DFT results

In experiments on MgB2 (P6/mmm) at ambient pressure, the volume is 9.68 Å³/atom (diffraction). According to DFT (PBEsol), AlB2-type magnesium diboride (under an applied pressure of 20 GPa) has a mean atomic volume of 8 Å³/atom.